First-principles data

crystal & symmetry & system & method & remark & result & observed \\
\hline
Mo$_2$S$_8$VW & P3m1 & (0001)-plane biaxial strain: +1.5% & PBE+D3(BJ) & - & length of lattice vector a 3.195 Å; cell parameter along the c axis 23.79 Å; calculated density 5.395 g cm⁻³; average nearest-neighbour interatomic distance 2.397 Å; d$_{min}$(W–first shell) 2.415 Å; maximum distance from W to its first-shell neighbors 2.415 Å & - \\
AlC$_4$SiTi$_6$ & P$\bar{6}$m2 & - & DFT-LDA & - & V/N 12 Å³ per atom & - \\
ScB3N4 & Imm2 & - & r2SCAN+rVV10 & - & calculated density 2.885 g cm⁻³; average nearest-neighbour interatomic distance 1.520 Å; length of lattice vector a 2.651 Å; unit cell dimension b 11.33 Å; cell parameter along the c axis 5.113 Å; average nearest-neighbor distance at the 3-coordinate Sc site 1.848 Å & - \\
As$_2$BeLa$_2$Te & P$\bar{6}$m2 & - & DFT (PBEsol) & - & CBM effective mass 0.68 m₀ & - \\
STeW & Pm & - & rev-vdW-DF2 & - & mean first-shell distance ⟨R⟩ for the W site 2.545 Å & - \\
wurtzite ZnTe & P63mc & - & PET-OMat-S (machine-learned potential) & - & C44 17.46 GPa; ν$_H$ 0.281; polycrystalline longitudinal sound velocity 3.558 km s⁻¹; S-wave velocity of the polycrystalline material 1.966 km s⁻¹; θ$_D$ from elastic constants 210.9 K & ZnTe (F-43m): Poisson's ratio = 0.3, longitudinal speed of sound = 3.8 km/s (298 K), Debye temperature = 222 K \\
Hf$_3$PtS$_8$ & R$\bar{3}$m & - & GLLB-SC & - & reciprocal of the direction-averaged inverse hole effective mass 0.707 m₀ & - \\
MoNi$_2$Pt$_2$Si$_4$ & P3m1 & - & RPBE & - & formation energy -0.1 eV/atom & - \\
α-Cs3Sb2Cl9 & P321 & at 6 GPa & DFT (PBEsol) & - & V/N 26 Å³ per atom & Cs3Sb2Cl9 (P321) at ambient pressure: volume = 33.68 Å³/atom (diffraction) \\
RuPt & R-3m & +1% biaxial strain in the (0001) plane, other dimensions held & DFT (r2SCAN) & - & average nearest-neighbour interatomic distance 2.738 Å; d$_{min}$(Pt–first shell) 2.738 Å; maximum distance from Pt to its first-shell neighbors 2.763 Å & - \\
MgNiO$_2$ & R$\bar{3}$m & - & rigid-ion Morse (force field) & - & V/N 9 Å³ per atom & - \\
AlN$_3$Sc$_2$ & R3 & - & PET-OMat-S+D3(BJ) (machine-learned potential) & - & B$_0$ 151 GPa & - \\
chalcopyrite zinc tin diphosphide & I$\bar{4}$2d & (100)-plane biaxial strain: +2.4% & DFT (PBEsol) & - & cell parameter along the c axis 11.55 Å; calculated density 4.480 g cm⁻³; average nearest-neighbour interatomic distance 2.421 Å; d$_{min}$(Sn–first shell) 2.535 Å; maximum distance from Sn to its first-shell neighbors 2.537 Å; relative change in the (100) interplanar spacing -2.487 % & unstrained ZnSnP2 (I-42d): a = 5.65, c = 11.3 Å; unstrained ZnSnP2 (chalcopyrite, I-42d): density = 4.52 g/cm³ (298 K, X-ray) \\
niobium monoarsenide (NbAs) & I4$_1$md & - & MACE-MPA-0+D3(BJ) (machine-learned potential) & - & V/N 17 Å³ per atom & volume = 17.39 Å³/atom (diffraction) \\
Bi$_2$GeSe$_2$Te$_2$ & R3m & - & PET-MAD-S 1.6 (machine-learned potential) & without LO-TO splitting & highest optical phonon frequency at Γ 173 cm-1 & - \\
N$_8$PbSi$_5$ & Pm & - & HSE06@PBE & - & theoretical band gap 2.9 eV & - \\
GaIn$_3$P$_4$ & Cm & (001)-plane biaxial strain: -0.75% & PET-OMat-S (machine-learned potential) & - & V/N 25 Å³ per atom & - \\
HfNb2MoN4 & P2/m & - & DFT (PBE) & - & density of states within about 0.2 eV of the Fermi energy 0.268 states/eV per atom & - \\
Al$_4$Mo$_3$Ti$_3$ & Amm2 & - & DFT-LDA & - & V/N 15 Å³ per atom & - \\
Fe$_2$Mn & P$\bar{3}$m1 & (0001)-plane biaxial strain: -3% & MEAM (force field) & - & V/N 12 Å³ per atom & - \\
Ge$_2$SbScTe$_5$ & P3m1 & under uniaxial strain of +1% in the [1$\bar{1}$00] direction & rev-vdW-DF2 & - & length of lattice vector a 4.243 Å; cell parameter along the c axis 17.02 Å; calculated density 5.984 g cm⁻³; average nearest-neighbour interatomic distance 2.928 Å; d$_{min}$(Sc–first shell) 2.889 Å; maximum distance from Sc to its first-shell neighbors 3.032 Å & - \\
Mg2ZnO3 & P3m1 & P3m1 order with 17% unlike pairs & rigid-ion Morse (force field) & - & configurational energy relative to the ordered P3m1 structure containing 33% unlike pairs 0.165 meV atom⁻¹ & - \\
PbF2 & Fm-3m & - & DFT-LDA & without LO-TO splitting & highest optical phonon frequency at Γ 261 cm-1 & highest zone-centre phonon = 257 cm⁻¹ (300 K, Raman scattering) \\
GaIn$_3$N$_4$ & P2/m & - & DFT (PBEsol) & - & theoretical band gap 0.0 eV & - \\
LiNa$_3$S$_4$ & P$\bar{3}$m1 & - & PET-MAD-S 1.6+D3(BJ) (machine-learned potential) & - & lowest q = 0 optical phonon frequency ν$_{opt}$ (minus sign if imaginary) 60.32 cm-1 & - \\
O$_5$SnW & Pmn2$_1$ & - & WC & - & formation energy -1.8 eV/atom & - \\
NbN & Fm-3m & - & rSCAN & - & density of states within about 0.2 eV of the Fermi energy 0.470 states/eV per atom & - \\
L10 CoPt & P4/mmm & spins ferromagnetic & DFT (r2SCAN) & doubtful: it includes the strain energy of another functional's geometry & formation energy -0.2 eV/atom & - \\
S$_8$Sn$_3$Zr & R$\bar{3}$m & (0001)-plane biaxial strain: +0.75% & DFT (r2SCAN) & without LO-TO splitting & highest optical phonon frequency at Γ 331 cm-1 & - \\
δ-titanium(III) nitride & - & - & vdW-DF-C09 & - & theoretical band gap 0.0 eV & band gap = 0 eV (rock-salt (B1), a metal, no gap) \\
CuO$_4$SnSr & I4mm & cell parameters taken from CaCuSnO$_4$ & DFT (PBEsol) & doubtful & density of states within about 0.2 eV of the Fermi energy 0.119 states/eV per atom & - \\
CrN$_2$Zr & P4/mmm & - & PET-OMat-S (machine-learned potential) & - & B$_0$ 202 GPa & - \\